Tl4CdI6 in P4/mnc was studied in MS2, where its unit cell dimension a equals 9.159 Å and its c equals 9.745 Å. When it is measured, a = 9.229, c = 9.605 Å (293 K, diffraction).
Na2ZnGe2S6 in Cc, no. 9 (using the r²SCAN-relaxed structure) was studied in G0W0@r2SCAN, where its computed minimum vertical gap between the valence and conduction bands equals 4.18 eV. When it is measured, the band gap is 3.25 eV.
Within optB88-vdW, Heusler Co2TiSn is found to have a unit cell dimension a of 6.076 Å. As measured, it has a = 6.067 Å (diffraction).
cubic SrF2 in Fm-3m was studied in rVV10, where its long-wavelength transverse optical (TO) phonon frequency equals 220 cm-1. In experiments on it, the zone-centre TO phonon is 217 cm⁻¹ (fluorite, F1u mode, infrared).
Within HSE06, corrected for spin-orbit coupling, Ag2VI3O11 in Pbca, no. 61 is found to have a computed band gap of 2.67 eV.
Within AM05, spinel CdCr2Se4 in Fd-3m, no. 227 is found to have a net magnetization of 0.86 μB per atom. In experiments on it, the saturation moment per atom is 0.849 μB (spinel, single crystal, 4.2 K, flux grown).
monazite-type SrSeO4 was studied in HSE06+D3, where its computed minimum vertical gap between the valence and conduction bands equals 6.20 eV.
Within DFT (PBE), Fe7C3 in Pnma is found to have a net magnetization of 1.19 μB per atom.
Within BLYP, tausonite (SrTiO3) is found to have a clamped-ion dielectric permittivity ε(∞) of 6.26. Experimentally, it has an electronic permittivity of 5.2 (perovskite).
Within PBE0, hcp Gd in P63/mmc, no. 194 is found to have a G_iso of 30.0 GPa, an isotropic Young's modulus of 71.9 GPa, a ν_iso of 0.197, an elastic modulus C11 of 82.9 GPa, an elastic modulus C12 of 24.3 GPa and an elastic modulus C13 of 13.3 GPa. As measured, it has a shear modulus of 21.8 GPa (α, hcp, 300 K), a Young's modulus of 56.2 GPa (low reliability), a Poisson's ratio of 0.259 (α (hcp)), a C11 of 66.7 GPa (α, hcp, single crystal, 298 K, adiabatic), a C12 of 25.59 GPa (quoted from Palmer) and a C13 of 20.7 GPa (single crystal).
Within revPBE+D3, rhombohedral perovskite LaAlO3 is found to have a ΔEf of -3.32 eV per atom. In experiments on it, the formation enthalpy is -3588 kJ/mol for La2Al2O6, or -3.7185 eV/atom (298 K).
Within optB88-vdW, skutterudite IrAs3 is found to have a unit cell dimension a of 8.598 Å. When IrAs3 (Im-3) is measured, a = 8.469 Å (skutterudite, 298 K).
cubanite (CuFe2S3) in Pnma was studied in PBE+D3 (remark: D3 may have made this false), where its unit cell dimension a equals 6.159 Å, its cell length b equals 10.725 Å and its c equals 6.205 Å. When it is measured, a = 6.234, b = 11.12, c = 6.468 Å (X-ray focusing powder camera, on the paper's own axes).
Within BEEF-vdW, C15 ErPt2 is found to have a unit cell dimension a of 7.693 Å. As measured, it has a = 7.575 Å (diffraction).
Within B3LYP, HfAu3 in Pmmn, no. 59 is found to have an average volume per atom of 19.0 Å3/atom.
Within PBE+D3, rhombohedral Bi is found to have a unit cell dimension a of 4.533 Å and a c of 11.653 Å. Experiment gives it a = 4.537, c = 11.838 Å (trigonal, hexagonal axes).
hexagonal WC in P-6m2 was studied in vdW-DF-cx, where its G_iso equals 292 GPa, its isotropic Young's modulus equals 705 GPa, its ν_iso equals 0.209, its elastic modulus C11 equals 726 GPa, its elastic modulus C12 equals 244 GPa and its elastic modulus C13 equals 185 GPa. As measured, it has a shear modulus of 265 GPa, a Young's modulus of 720 GPa (hexagonal), a Poisson's ratio of 0.21 (ceramic), a C11 of 720 GPa (single crystal, ultrasonic pulse-echo), a C12 of 254 GPa (single crystal) and a C13 of 267 GPa (single crystal).
Within r2SCANh, 1:2 ordered perovskite Ba3MgTa2O9 is found to have a clamped-ion dielectric permittivity ε(∞) of 4.09.
NaCl-type LaS was studied in r2SCAN meta-GGA, where its long-wavelength transverse optical (TO) phonon frequency equals 258 cm-1.
zinc-blende InP in F-43m was studied in DFT (PBEsol), where its G_iso equals 32.2 GPa, its isotropic Young's modulus equals 83.3 GPa, its ν_iso equals 0.292, its elastic modulus C11 equals 94.6 GPa, its elastic modulus C12 equals 52.9 GPa and its elastic modulus C13 equals 52.9 GPa. When it is measured, the shear modulus is 34 GPa, the Young's modulus is 92 GPa (zincblende, single crystal, 300 K, any direction within (111) plane, derived from measured elastic constants, ultrasound velocity), the Poisson's ratio is 0.369 (zincblende, single crystal, 300 K, stress and transverse strain within {111} plane, from measured elastic constants, ultrasonic wave velocities), the C11 is 102.2 GPa (zinc blende, 300 K) and the C12 is 56.1 GPa (298 K).
Within r2SCAN+rVV10, CaMg2 in P63/mmc, no. 194 is found to have an average volume per atom of 28.1 Å3/atom. When CaMg2 (P63/mmc) is measured, the volume is 28.62 Å³/atom (diffraction).
L12 Mn3Ir was studied in r2SCAN meta-GGA, where its net magnetization equals 0.93 μB per atom.
matlockite-type SrClF in P4/nmm was studied in PBE0, where its ΔEf equals -3.44 eV per atom.
Within G0W0@PBE, orthorhombic SrPbO3 in Pnma, no. 62 (using the r²SCAN-relaxed structure) is found to have a computed minimum vertical gap between the valence and conduction bands of 1.42 eV. When it is measured, the band gap is 1.76 eV (optical).